Simulation summary

[HSE06] IrPSe (space group P2_13): calculated bandgap = 2.19 eV
[r²SCAN] CaCoO2 (space group Fd-3m): highest magnetic moment on any atom = 2.59 μ_B, μ_0M_s = 0.77 T, lowest energy among non-FM spin configurations, referenced to FM = 5 meV per magnetic atom
[r2SCAN+rVV10] Sc2Te3 (space group Fddd): theoretical density = 5.28 g cm⁻³, energy relative to competing phases = -50 meV per atom, cohesive energy of the solid = 4.63 eV per atom [lab value: Sc2Te3 (phase not stated): density 5.29 g/cm³, cohesive energy 4.38 eV per atom (heats of formation)]
[r²SCAN] CuCrS2 (space group R-3m): highest magnetic moment on any atom = 2.77 μ_B, μ_0M_s = 0.00 T, lowest energy among non-FM spin configurations, referenced to FM = -2 meV per magnetic atom [lab value: CuCrS2 (R3m): ordered moment 2.37 μB (for Cr, by neutron diffraction)]